DFT results

| Formula | Symmetry | System | Theory | Mean atomic volume [Å^3/atom] | lab value |
|---|---|---|---|---|---|
| magnesium zinc oxide (MgZnO<sub>2</sub>) | P-6m2, #187 | at 1.5 GPa | PET-OMat-S (machine-learned potential) | 11.5 | - |
| K<sub>4</sub>Ca<sub>2</sub>Cd<sub>2</sub>Bi<sub>3</sub>Sb | Fmm2, #42 | - | DFT (r2SCAN) | 36.0 | - |
| MgPt6Ag | Fm-3m | - | DFT-PBEsol | 15.2 | - |
| Sr-Ca-Au compound Sr<sub>2</sub>CaAu | P4mm, #99 | - | MS-B86bl | 38.9 | - |
| Ti-Ta-Mo compound TiTaMo<sub>3</sub> | Fmm2, #42 | - | DFT (r2SCAN) | 16.1 | - |
| gallium aluminum oxide (GaAlO<sub>2</sub>) | R-3m, #166 | -2.4% uniaxial strain along [1-100] | PET-MAD-S 1.6 (machine-learned potential) | 10.1 | - |
| L10 CoPt | - | - | TM | 13.1 | volume 13.34 Å³/atom (diffraction) |
| Y-Cu-Tl compound YCuTl<sub>5</sub> | P4/mmm, #123 | - | SevenNet-l3i5 (machine-learned potential) | 26.1 | - |
| Mg-Rh-Al compound Mg<sub>3</sub>Rh<sub>4</sub>Al | P4/mmm, #123 | - | optB86b-vdW | 14.4 | - |
| Mg<sub>2</sub>Si<sub>2</sub>PSbAs<sub>2</sub> | C2, #5 | -3% biaxial strain in the (001) plane | MACE-MPA-0 (machine-learned potential) | 23.8 | - |
| Sc<sub>2</sub>SbS | P-6m2, #187 | - | PET-MAD-S 1.6 (machine-learned potential) | 21.9 | - |
| magnesium zinc sulfide (MgZn<sub>2</sub>S<sub>3</sub>) | P3m1, #156 | +0.5% biaxial strain in the (0001) plane | DFT-PBEsol | 20.4 | - |
| La-Ag-Cu compound La<sub>2</sub>AgCu | Fm-3m, #225 | - | BEEF-vdW | 27.0 | - |
| vanadium dioxide(R) | - | -0.75% biaxial strain in the (110) plane | DFT (r2SCAN) | 9.6 | unstrained VO2 (P42/mnm): volume 9.77 Å³/atom (diffraction) |
| MoPt2-type WPt<sub>2</sub> | - | at 4 GPa | LAK | 15.3 | - |
| CsAcTeSe | R3m | +1% uniaxial strain along [11-20] | DFT (r2SCAN) | 43.0 | - |
| nickel gallium aluminum silicide (Ni<sub>6</sub>Ga<sub>4</sub>AlSi) | I4/mmm, #139 | - | DFT (r2SCAN) | 11.7 | - |
| ZrNbGe<sub>2</sub>Sb<sub>2</sub> | P4mm, #99 | - | hybrid DFT (HSE06) | 19.8 | - |
| tetragonal diplatinum silicide | - | - | DFT (LDA) | 15.0 | volume 15.49 Å³/atom (diffraction) |
| Mo-Cr-Fe compound Mo<sub>2</sub>Cr<sub>3</sub>Fe | R-3m, #166 | +3% uniaxial strain along [11-20] | DFT (LDA) | 12.3 | - |
| MgGeN<sub>2</sub> (magnesium germanium nitride) | P3m1, #156 | -1% uniaxial strain along [0001] | DFT (r2SCAN) | 11.9 | - |
| TaB | Cmcm | - | rev-vdW-DF2 | 11.2 | volume 11.21 Å³/atom (diffraction) |
| hexagonal delafossite YCuO<sub>2</sub> | - | -1.6% uniaxial strain along [0001] | PET-OMat-S (machine-learned potential) | 15.5 | - |
| titanium iridium germanide (TiIrGe) | P-6m2, #187 | - | DFT-PBEsol | 14.7 | - |